DFT results

SevenNet-0 (machine-learned potential) predicts that ordered TaGa₀.₅Al₀.₅ in Pmmm (-1.5% biaxial strain in the (001) plane) (remark: doubtful: it relaxed to a cell whose proportions differ from the given one's by over 8%) has a cell volume per atom of 16.5 Å^3/atom.
optB88-vdW gives ordered Sn₀.₂₅Ge₀.₇₅Te in R3m (remark: without LO-TO splitting) a maximum zone-center phonon frequency (no LO-TO splitting) of 143 1/cm.
CHGNet 0.3.0 (machine-learned potential) gives 4H-Ge (+3% biaxial strain in the (0001) plane) an E_strained − E_unstrained of 3.027 meV atom⁻¹ and a ⟨σ∥⟩ (tension positive) of 0.911 GPa.
PBE predicts that α-Si₃N₄ in P31c (at 1.5 GPa) has a lattice parameter a of 7.796 Å, a lattice parameter c of 5.651 Å, a ρ of 3.133 g/cm³, a nearest-neighbor distance averaged over all atoms of 1.737 Å and a d_min(Si–any atom) of 1.731 Å. In the lab, Si3N4 (hexagonal, P31c) at ambient pressure shows a = 7.748, c = 5.618 Å (298 K, hexagonal form with the longer c axis). In the lab, Si3N4 (α, P31c) at ambient pressure shows a density of 3.2 g/cm³ (ceramic, hot pressed).
PBE predicts that TiMo2WTe8 in Pmm2 (-1.5% biaxial strain in the (010) plane) has a D(E) averaged from about 0.4 eV below to about 0.4 eV above EF of 0.425 states/eV per atom.
r2SCAN gives an atomically thin sheet of Fe1 Sb1 Se4 (remark: not the ground state) a D(E) averaged from about 0.2 eV below to about 0.2 eV above EF of 0.406 states/eV per atom, a spin polarization ratio near the Fermi energy of 37.54 % and a largest atomic spin magnetic moment of 2.864 μB.
PBE predicts that ordered GaAs₀.₅Sb₀.₅ in Pmc2₁ (+1% uniaxial strain along [100]) has a lattice parameter a of 4.265 Å, a length of lattice vector b of 7.279 Å, a lattice parameter c of 6.941 Å, a ρ of 5.181 g/cm³, a nearest-neighbor distance averaged over all atoms of 2.548 Å and a shortest As–X distance (X in the first shell) of 2.494 Å.
PET-OMat-S+D3(BJ) (machine-learned potential) gives K2 Nb1 Se6 Ta1 in Fm-3m (at 4 GPa) a cell volume per atom of 24.8 Å^3/atom.
PBE gives Al3 B3 N5 P1 in P3m1 a hole conductivity effective mass (directional harmonic mean) of 0.379 m₀.
PET-MAD-S 1.6 (machine-learned potential) predicts that t-LaNbO₄ (at 6 GPa) has a cell volume per atom of 13.4 Å^3/atom. In the lab, LaNbO4 (C2/c) at ambient pressure shows a volume of 13.95 Å³/atom (diffraction).
PBE gives A15 Nb₃Pb (remark: doubtful: the average over energy may be far from the value at the Fermi level itself, and can even change the other way) a D(E) averaged from about 0.2 eV below to about 0.2 eV above EF of 1.392 states/eV per atom.
r2SCAN+D3(BJ) predicts that Ga2 O5 Si1 in Pnnm (+1% biaxial strain in the (010) plane) (remark: doubtful) has a hole conductivity effective mass (directional harmonic mean) of 4.293 m₀.
PBE gives an atomically thin sheet of B1 N1 an average in-plane Young's modulus Y2D of 274.2 N/m.
PBEsol predicts that Ga1 Li1 P2 Sr1 in I-4m2 has a lowest zone-center optical phonon frequency (negative if imaginary) of 83.00 1/cm.
PBEsol gives Ba1 K1 Nb1 O6 Zr1 in F-43m (+1.6% biaxial strain in the (001) plane, other dimensions held) a nearest-neighbor distance averaged over all atoms of 2.200 Å, a shortest Ba–X distance (X in the first shell) of 2.916 Å and a largest Ba–ligand distance in the first coordination shell of 2.939 Å.
SevenNet-0 (machine-learned potential) predicts that HfZrO4 in P-4m2 (+1.5% biaxial strain in the (001) plane, other dimensions held) has an E_strained − E_unstrained of 8.778 meV atom⁻¹ and a ⟨σ∥⟩ (tension positive) of 7.980 GPa.